Calculated properties

RPBE gives the (101) surface of PrPd2Al [Pnma] a RPBE adsorption energy of H of -0.36 eV.
r2SCAN+rVV10 predicts that LiYb2Cl5 [#15] has a bulk modulus B of 44 GPa.
r2SCAN predicts that the (121) surface of Sr2FeIrO6 [P-1] has a surface energy γ of 1.30 J/m^2.
r2SCAN gives Y2AlGe3(001) [#62] a surface energy γ of 0.97 J/m^2.
r2SCAN+rVV10 gives the (31-3) surface of AgMg2InSe4 [Cm] a surface energy γ of 0.54 J/m^2.
r2SCAN predicts that HoPd2Si [#62] has a density of 9.75 g/cm^3, an energy above the convex hull of competing phases of -6 meV per atom and a total density of states (TDOS) at EF of 0.33 per eV per atom.
In the lab, LaCl3 (P63/m) shows a band gap of 7.0 eV. r2SCAN gives hexagonal lanthanum(III) chloride a theoretical band gap of 4.34 eV.
the study of doping limits (r2SCAN, against HSE06's band edges) predicts that LiNd5S8 [#82] has a CBM energy minus n-type Fermi-level pinning energy of -0.12 eV and a p-type Fermi-level pinning energy above the valence-band maximum of 1.39 eV.
r2SCAN+rVV10 predicts that SbSi3Te6 [#11] has a modulus of rigidity (G) of 15 GPa and a Young's modulus of elasticity of 38 GPa.
r2SCAN+rVV10 gives Hf3C2 [#12] a bulk modulus B of 184 GPa.
r2SCAN+U gives Mg3BeFe4P16O48 [#3] a V/N of 11.9 A^3/atom.
r2SCAN+rVV10 predicts that InGeSe [#166] has a modulus of rigidity (G) of 20 GPa and a Young's modulus of elasticity of 51 GPa.
r2SCAN predicts that a Ga interstitial in ordered TiGe1.5Si0.5 [#20] has a volume change on inserting one Ga atom of 25.1 Å³ and a change in total magnetic moment of the cell on adding one Ga atom of 0.00 μB.
r2SCAN gives Y2CS [R-3m] (gap: HSE06, wavelength: 589, thickness: 500) a theoretical Kane energy at the minimum direct band gap of 1.03 eV.
HSE06 gives InNbO3 [C2/m] a theoretical lowest direct bandgap of 2.54 eV, a theoretical band gap in the presence of spin-orbit coupling of 2.46 eV, a density of 4.90 g/cm^3 and an energy above the convex hull of competing phases of 73 meV per atom.
r2SCAN gives Y4Pb2C [#139] a density of 6.99 g/cm^3, an energy above the convex hull of competing phases of -22 meV per atom, a cohesive energy of 5.01 eV atom⁻¹ and a total density of states (TDOS) at EF of 0.07 per eV per atom.
r2SCAN predicts that Ti5Cu3 [P4/mmm] has a modulus of rigidity (G) of 52 GPa and a Young's modulus of elasticity of 137 GPa.
r2SCAN gives the (11-2) surface of Li4MgHg [P21/m] a surface energy γ of 0.67 J/m^2.
r2SCAN predicts that Ta4GaB [#124] has a V/N of 15.2 A^3/atom.
RPBE gives Pd4ZnSi(102) [#26] a CO adsorption energy (RPBE) of -1.19 eV, a COOH adsorption energy (RPBE) of -0.29 eV and a CO adsorption energy minus COOH adsorption energy using the RPBE functional of -0.90 eV.
r2SCAN gives W2Al3Ge [#5] (elements: metals) a formation energy E_f of the most favorable swap defect between two different elements of -0.13 eV.
When AgGaTe2 (I-42d) is measured, the volume is 29.51 Å³/atom (diffraction). r2SCAN predicts that chalcopyrite silver gallium ditelluride has a V/N of 30.7 A^3/atom.
PBEsol predicts that Ni5GeP [P4/mmm] has a density of 8.43 g/cm^3, an energy above the convex hull of competing phases of 4 meV per atom and a total density of states (TDOS) at EF of 0.63 per eV per atom.
r2SCAN gives CaLu2O4(100) [#62] a surface energy γ of 1.21 J/m^2.